- ordered In<sub>0.5</sub>Al<sub>0.5</sub>N (space group P3m1), -1% uniaxial strain parallel to [0001]: SevenNet-l3i5 (machine-learned potential) mean atomic volume 13.2 A^3/atom
- AlGa (space group P4/mmm): r2SCAN meta-GGA mean atomic volume 16.5 A^3/atom
- GeHfO<sub>4</sub> (space group P4/nbm): DFT (PBEsol) (remark: doubtful) mean atomic volume 10.2 A^3/atom; vs experimental value: GeHfO4 (I41/a): volume = 10.34 Å³/atom (diffraction)
- CaHgLa<sub>4</sub>Se<sub>8</sub> (space group I-4): DFT (PBE) mean atomic volume 26.8 A^3/atom
- rhombohedral KNbO<sub>3</sub>, -1% uniaxial strain parallel to [0001]: DFT (PBE) mean atomic volume 13.3 A^3/atom; vs experimental value: unstrained KNbO3 (P4mm): volume = 12.98 Å³/atom (diffraction)
- Na (space group Im-3m): AM05 mean atomic volume 36.6 A^3/atom; vs experimental value: volume = 37.98 Å³/atom (78 K, diffraction)
- Br<sub>2</sub>HMgNa (space group Pmmm), P = 1 GPa: DFT (PBEsol) mean atomic volume 20.2 A^3/atom
- Al<sub>2</sub>AsGa<sub>2</sub>N<sub>3</sub> (space group Cm), ε<sub>biax</sub> = +2% in the (010) plane: PET-MAD-S 1.6 (machine-learned potential) mean atomic volume 13.6 A^3/atom
- M'-O<sub>4</sub>TaY, -2% uniaxial strain parallel to [001]: DFT (PBEsol) mean atomic volume 12.0 A^3/atom; vs experimental value: unstrained O4TaY (P2/c): volume = 12.25 Å³/atom (diffraction)
- RbSn2AsBr2 (space group P-6m2): DFT (PBEsol) mean atomic volume 31.1 A^3/atom
- PdNiGe2 (space group Pmn21): SevenNet-0 (machine-learned potential) mean atomic volume 15.1 A^3/atom
- AlBP<sub>2</sub> (space group C2/m), P = 2 GPa: optB88-vdW mean atomic volume 14.6 A^3/atom